Calculated properties

| compound | symmetry | case | functional | remark | result | measured |
|---|---|---|---|---|---|---|
| ordered TiS0.25Te1.75 | P3m1 | lattice fixed to that of Mo4STe7 | MS2 | - | N(E) within ~0.4 eV of EF 0.750 states/eV per atom | - |
| MgCdGa4O8 | F-43m | - | GFN1-xTB (tight binding) | without LO-TO splitting | highest Γ-point phonon frequency 542 cm-1 | - |
| TiHf | P4/mmm | - | revPBE | - | N(E) within ~0.2 eV of EF 1.627 states/eV per atom; mean Fermi speed 3.731 10⁵ m/s | - |
| Al3Cu2Ir | Fmm2 | external pressure of 3 GPa | PBEsol | - | cell volume per atom 13 Å³ per atom | - |
| cubic ClCsO4 | - | - | LDA | - | cell volume per atom 18 Å³ per atom | volume 21.01 Å³/atom (diffraction) |
| Ag6Cl5I | Cmmm | - | PBEsol | - | density 6.151 g cm⁻³; mean nearest-neighbour (NN) spacing 2.682 Å; lattice parameter a 5.598 Å; unit-cell edge length b 16.44 Å; c 5.581 Å; average of the 6 shortest interatomic distances from the Ag site 2.777 Å | - |
| Mo2Se8TaW | P-6m2 | - | PBE+D3(BJ) | - | N(E) within ~0.4 eV of EF 0.200 states/eV per atom | - |
| Cd2Hg5Te7 | R3m | - | PET-MAD-S 1.6 (machine-learned potential) | - | heat of formation -0.3 eV atom⁻¹ | - |
| ordered Hf0.375Zr0.375Ti0.25O2 | C2 | - | SevenNet-l3i5 (machine-learned potential) | - | heat of formation -3.3 eV atom⁻¹ | - |
| ordered W0.75Mo0.25O3 | I4mm | - | PBE | doubtful: it includes the strain energy of another functional's geometry | heat of formation -2.2 eV atom⁻¹ | - |
| AlAs3GaIn | P3m1 | - | PBE | - | cell volume per atom 26 Å³ per atom | - |
| MgPb2Se2Te | Imm2 | (010) in-plane biaxial strain of +1.5% | PBE0@PBE | - | computed lowest direct band-gap energy E_dir 1.804 eV | - |
| Ga2NP | P3m1 | uniaxially strained by +2.4% along [0001] | PET-MAD-S 1.6 (machine-learned potential) | - | wavenumber of the lowest-lying optical phonon at the Brillouin zone centre (negative if imaginary) 105.8 cm-1 | - |
| ordered In0.125Ga0.625Al0.25N | I-4m2 | (001) in-plane biaxial strain of -0.5% | GLLB-SC | - | hole effective mass mh* harmonically averaged over directions 0.577 mₑ | - |
| AuNa2P | Cmcm | - | PBE+D3(BJ) | - | computed VBM–CBM gap 0.2 eV | - |
| ordered GeS0.5Se0.25Te0.25 | Pm | - | rev-vdW-DF2 | - | cell volume per atom 23 Å³ per atom | - |